[PET-OMat-S (machine-learned potential)] trigonal In₅ScN₆ in No. 157: compression modulus = 121 GPa
[GW (G0W0 from PBE)] HfGeO4 in P-4m2: calculated VBM–CBM gap = 2.46 eV
[DFT-HSE06] monoclinic ordered Si₀.₅Ge₀.₅ in No. 8: calculated Eg (direct) = 1.605 eV
[DFT (LDA)] Ti4C3N in Pm-3m: mean density of states in a window of roughly ±0.2 eV centred on EF = 0.223 states/eV per atom, isotropic shear modulus μ (Hill approximation) = 215.9 GPa, isotropic Young's modulus in the Voigt–Reuss–Hill (VRH) scheme = 520.7 GPa, C11 = 624.8 GPa, C12 = 130.6 GPa, C44 = 197.2 GPa
[DFT-PBEsol] SrHfNi4Si4 in C2/m, -3% biaxial strain in the (010) plane: longest Hf–neighbour distance in the first coordination sphere = 3.110 Å, lattice strain perpendicular to the (010) planes = 2.577 %
[revTPSS] CuAu-ordered Ga₀.₅Al₀.₅N in No. 115, -1.5% axial strain in the [001] direction: cell volume per atom = 11.0 Å³ per atom
[SevenNet-0 (machine-learned potential)] hexagonal ScFe₆Sn₆ in No. 191: E_f = -0.16 eV/atom
[SevenNet-l3i5 (machine-learned potential)] tetragonal Ba₃TaRu₂O₉ in No. 123 (remark: not the ground state): E_f = -2.17 eV/atom
[CHGNet 0.3.0 (machine-learned potential)] trigonal Na₆S₅O in No. 157 (remark: doubtful: it relaxed to a cell whose proportions differ from the given one's by over 8%): cell volume per atom = 21.5 Å³ per atom
[rev-vdW-DF2] WMo3Se2Te6 in P3m1, +3% uniaxial strain along [1-100]: average strain perpendicular to the loading direction = -0.592 %
[SCAN] cubic ThNiSn in No. 216: cell volume per atom = 23.2 Å³ per atom [experiment: volume = 23.31 Å³/atom (diffraction)]
[DFT-r2SCAN] monoclinic ordered Cd₀.₇₅Zn₀.₂₅S₀.₇₅Se₀.₂₅ in No. 6, +2.25% [010] uniaxial strain, lateral dimensions fixed: harmonic mean of the directional hole effective masses = 0.439 m_e, strain energy Es = 2.854 meV per atom, axial stress under uniaxial loading (tensile positive) = 1.893 GPa
[DFT-r2SCAN] Zr2CN in P-3m1: E_f = -1.55 eV/atom
[PBE+U] triclinic K₆FeSi₂O₈ in No. 2: a = 6.320 Å, lattice parameter b = 6.822 Å, unit-cell edge length c = 7.682 Å
[DFT-PBEsol] rhombohedral La₂TiBiO₆ in No. 146: a = 5.926 Å, unit-cell edge length c = 15.48 Å, density = 6.675 g/cm3, mean NN distance = 2.102 Å, minimum distance from Ti to its nearest neighbors = 1.871 Å, longest Ti–neighbour distance in the first coordination sphere = 1.871 Å
[PET-OMat-S (machine-learned potential)] tetragonal CoNi₄Si₁₀ in No. 139: isotropic shear modulus μ (Hill approximation) = 44.44 GPa, isotropic Young's modulus in the Voigt–Reuss–Hill (VRH) scheme = 120.9 GPa, C11 = 211.2 GPa, C12 = 98.55 GPa, C13 = 123.4 GPa, C33 = 183.5 GPa
[PET-MAD-S 1.6 (machine-learned potential)] monoclinic In₂BiSbTe₄ in No. 12: cell volume per atom = 33.2 Å³ per atom
[DFT-PBEsol] SnZnPCl, atomically thin sheet: calculated VBM–CBM gap = 0.45 eV
[DFT (LDA)] InAlO3 in R-3c: harmonic mean of the directional hole effective masses = 1.598 m_e
[DFT-PBEsol] Ni3O4 in Fd-3m, +2% biaxial strain in the (001) plane: density = 6.134 g/cm3, mean NN distance = 1.895 Å, minimum distance from O to its nearest neighbors = 1.889 Å, longest O–neighbour distance in the first coordination sphere = 1.941 Å, lattice strain perpendicular to the (001) planes = -2.713 %
[DFT-PBE] FeO in P42/mmc, on the lattice of CuO: mean NN distance = 1.960 Å, average distance from the Fe site to its 4 nearest neighbors = 1.960 Å
[DFT-r2SCAN] orthorhombic KScTi₂O₆ in No. 38, at 10 GPa: a = 7.566 Å, lattice parameter b = 5.337 Å, unit-cell edge length c = 5.496 Å, density = 4.127 g/cm3, mean NN distance = 1.958 Å, average distance from the Ti site to its 6 nearest neighbors = 1.926 Å
[SevenNet-l3i5 (machine-learned potential)] hexagonal SiPd in No. 194: C11 = 151.5 GPa, C12 = 156.0 GPa, C13 = 138.7 GPa, C33 = 227.3 GPa, C44 = 63.52 GPa
[DFT-PBEsol] tetragonal Au₂ZnSnTe₄ in No. 121, strained +2.25% in shear between [110] and [001]: electronic DOS g(EF) = 0.206 states/eV per atom, strain energy Es = 1.061 meV per atom, shear component of the stress tensor = 0.499 GPa